Calculated properties

Sb2SeS3 (Cm, #8) by MS1 (remark: doubtful: it includes the strain energy of another functional's geometry) → ΔE_f -0.16 eV/atom
intermetallic SrAuSn (P6_3/mmc, #194) by r2SCAN+rVV10 → mean atomic volume 27.6 Å3/atom [observed: SrAuSn (Pnma): volume 25.91 Å³/atom (diffraction)]
NiSr2O2F2 (I4/mmm, #139) by DFT (PBEsol) → magnetic moment per atom 0.10 μ_B/atom
Hf2CSn MAX phase by DFT (PBEsol) → calculated density 11.94 g/cm³, mean distance to the closest neighbouring atom 2.459 Å, unit-cell parameter a 3.303 Å, lattice parameter c 14.35 Å, average of the 3 shortest interatomic distances from the Hf site 2.265 Å [observed: density 11.8 g/cm³, a = 3.32, c = 14.388 Å]
cadmium mercury zinc sulfide (Cd2HgZnS4) (Amm2, #38) by DFT (r2SCAN) → mean atomic volume 24.0 Å3/atom
Sc4Te5Se (C2, #5) by DFT (PBEsol) → mean atomic volume 28.2 Å3/atom
HgSc2Se2Te2 (C2) by DFT (r2SCAN) → lowest q = 0 optical phonon frequency ν_opt (minus sign if imaginary) 24.00 cm⁻¹
wurtzite CdSe (P6_3mc, #186), +2% uniaxial strain along [1-100] by hybrid DFT (HSE06) → theoretical E_g^dir 1.507 eV [observed: unstrained CdSe (hexagonal, P63mc): band gap 1.7 eV]
PdSe2F (C222_1, #20) by hybrid DFT (HSE06) → mean atomic volume 19.0 Å3/atom
TaNb2Cr2Mo (Cmmm), +1.2% biaxial strain in the (010) plane by CHGNet 0.3.0 (machine-learned potential) → mean atomic volume 15.9 Å3/atom
Li2TeI4Br2 (C2, #5) by r2SCAN+D3(BJ) (remark: doubtful) → conduction-band effective mass 0.49 m_e
Ir2Ni (P-3m1), +2% uniaxial strain along [11-20] by hybrid DFT (HSE06) → magnetic moment per atom 0.32 μ_B/atom